DFT results

1. GaPtLi2 (F-43m): r²SCAN+rVV10 mean atomic volume 13.4 Å³ per atom; vs measured: volume 13.97 Å³/atom (diffraction)
2. 3R-ScCuO2: HSE06 computed Eg 3.63 eV; vs measured: optical gap 3.88 eV (3-layer polytype, powder, UV-vis absorption spectra)
3. NaBa3SbO6 (R-3c): r2SCAN computed direct gap Eg^dir 3.85 eV
4. (0 0 1) RhBaSi surface (P4/nmm): r²SCAN+rVV10 surface formation energy 0.32 J m-2
5. NaSiBO4 (I-4), neutral Si vacancy, Si-rich: PBEsol E_form 12.81 eV
6. PaTh2O5Te (P4/nmm): r²SCAN+rVV10 calculated density 9.78 g cm⁻³, cohesive energy 7.71 eV atom⁻¹, DOS at the Fermi level 0.177 per eV per atom
7. CaScGa (I4/mmm): PBE net spin moment 0.00 μB/atom
8. KVO4H2 (Fdd2): B3LYP computed Eg 5.77 eV